Q: What does r2SCAN give for Mg₄Rb₂KCsAs₄ [I4mm, No. 107]?
A: The hole effective mass m_h* harmonically averaged over directions is 0.683 m0.

Q: What does r2SCAN give for Ta2NbIr [Ama2]?
A: The formation energy is -0.52 eV per atom.

Task: estimate the PBEsol result for Sn₂Ge₂S₃Se [Cm, No. 8] ((001) biaxial strain, ε = -2%).
Answer: strain energy E_s 4.378 meV per atom and average in-plane normal stress (+ tensile, − compressive) -1.464 GPa

Task: estimate the r2SCAN result for GaSiCN [P3m1] (on the lattice of AlSiCN).
Answer: calculated VBM–CBM gap 3.67 eV

Task: estimate the r2SCAN result for the strontium tin zinc antimonide SrSnZnSb₂ [Cmc2₁, No. 36] (remark: doubtful: it relaxed to a cell whose proportions differ from the given one's by over 8%).
Answer: average volume per atom 29.9 Å3/atom

Task: estimate the PET-OMAD-S (machine-learned potential) result for Zn₃CdSe₃Te [R3m, No. 160].
Answer: formation energy -0.56 eV per atom

Task: estimate the LDA result for graphite (C) [P63/mmc] (+1.2% shear strain between [11-20] and [0001]).
Answer: calculated VBM–CBM gap 0.00 eV
In the lab, unstrained C (graphite, P63/mmc) shows a band gap of 0.0 eV (0 K).

Q: What does rVV10 give for WMoSSe3 [Pmn21] (remark: doubtful)?
A: The effective mass of electrons is 0.58 m0.

Q: What does r2SCAN+rVV10 give for yttrium orthovanadate [Cmcm, No. 63]?
A: The average volume per atom is 14.6 Å3/atom.
Measurements on YVO4 (I41/amd) find a volume of 13.28 Å³/atom (diffraction).

Task: estimate the r2SCAN+D3(BJ) result for SrMg2Zr2O7 [Imm2].
Answer: direction-averaged optical dielectric constant 3.931 and long-wavelength refractive index n_∞ averaged over polarisation directions 1.983

Q: What does r2SCAN give for Pd₂Ti₂GeSi [R3m, No. 160] ((0001) biaxial strain, ε = -1.2%)?
A: The static relative permittivity is 24.2.

Task: estimate the PBEsol+D3(BJ)-ATM result for tetragonal IrV (+3.6% shear deformation between [110] and [001]).
Answer: frequency of the lowest Γ-point optical mode (negative values denote imaginary frequencies) 179.3 cm-1